Task: estimate the vdW-DF3-opt2 result for A15 V3Ge in Pm-3n, cubic.
Answer: elastic constant C33 247 GPa, elastic constant C44 49.1 GPa and elastic constant C66 49.1 GPa
In the lab, it shows a C44 of 69.78 GPa (single crystal, 300 K, ultrasonic pulse technique).

Q: What does r2SCAN+rVV10 give for erbium in P6_3/mmc, hexagonal?
A: The bulk modulus is 46 GPa.
Experiment gives it a bulk modulus of 44.4 GPa (hcp, 300 K).